First-principles data

GLLB-SC gives the GaBAs2(11-20) surface (R3m) (film 7.5 angstroms in thickness) a calculated band-gap energy of 1.2 eV.
DFT-r2SCAN predicts that rock-salt NaBr (Fm-3m) has a calculated band-gap energy of 5.0 eV. Experimentally, NaBr (Fm-3m) has a band gap of 7.1 eV.